formula	space group	case	method	remark	result	measured
fluorite-type lanthanum dihydride	No. 225	-	PBEsol	-	volume 15 Å³ per atom	volume 15.17 Å³/atom (diffraction)
ordered In<sub>0.5</sub>Al<sub>0.5</sub>ScO<sub>3</sub>	No. 146	+0.5% (0001) biaxial strain	PBEsol	-	hole mass (harmonic mean over directions) 1.237 m_e; mean in-plane stress, positive in tension 1.906 GPa	-
MoNi<sub>2</sub>P<sub>12</sub>	No. 15	-	PBE	-	largest spin moment on one atom 0.000 μB	-
ordered Co<sub>2</sub>Ge<sub>0.5</sub>Si<sub>0.5</sub>	No. 26	nonmagnetic calculation	r2SCAN	doubtful: it includes the strain energy of another functional's geometry	energy relative to the ferromagnetic start 72.59 meV per Co atom	-
vanadium(IV) oxide(R)	-	-	r2SCAN	-	density of states within about 0.2 eV of the Fermi level 0.451 states/eV per atom; spin polarisation near the Fermi level 100 %; shear modulus (Hill average) 122.8 GPa; Young's modulus (Hill average) 315.5 GPa; largest spin moment on one atom 0.888 μB; energy relative to the I4/mmm structure -100.4 meV/atom	-
HfTi<sub>2</sub>VO<sub>8</sub>	No. 65	+0.8% (010) biaxial strain	LDA	doubtful: the average over energy may be far from the value at the Fermi level itself, and can even change the other way	density of states within about 0.4 eV of the Fermi level 0.294 states/eV per atom; spin polarisation near the Fermi level 75.77 %	-
Pb<sub>2</sub>CdBr<sub>6</sub>	No. 156	-	LDA	-	bulk modulus 22 GPa	-
ordered W<sub>0.75</sub>Mo<sub>0.25</sub>O<sub>3</sub>	No. 107	pressurized to 6 GPa	r2SCAN	doubtful	hole mass (harmonic mean over directions) 1.598 m_e	-
CuSn<sub>3</sub>O<sub>4</sub>	-	two-dimensional structure, +6% in-plane uniaxial strain perpendicular to the shortest lattice vector	revPBE	-	magnetic moment 0.1 μB per atom	-
Sn4SeTe3	P4/mmm	-	MACE-MPA-0 (machine-learned potential)	-	volume 31 Å³ per atom	-
InVTe<sub>3</sub>	No. 156	-	PBE+D3(BJ)	-	magnetic moment 0.4 μB per atom	-
MoNbS<sub>4</sub>	No. 187	-	GFN1-xTB (tight binding)	-	density of states within about 0.2 eV of the Fermi level 0.743 states/eV per atom	-
L12 scandium trialuminide	-	-1.5% (001) biaxial strain	PET-OMat-S (machine-learned potential)	-	volume 17 Å³ per atom	-
Pb<sub>3</sub>ZrTi<sub>2</sub>O<sub>9</sub>	No. 35	+6.75% [010]/[100] shear strain	PBE	-	energy relative to the unstrained cell 10.82 meV/atom; shear stress 3.583 GPa	-
ordered Sn<sub>0.1</sub>Ge<sub>0.9</sub>	No. 160	-	PBEsol	doubtful: the k-mesh, or the interpolation on it, may be too coarse	density of states within about 0.2 eV of the Fermi level 0.043 states/eV per atom	-
NbMoN2	P3m1	at 4 GPa	PBEsol	-	density of states within about 0.2 eV of the Fermi level 0.604 states/eV per atom; mean Fermi velocity 3.134 10⁵ m/s	-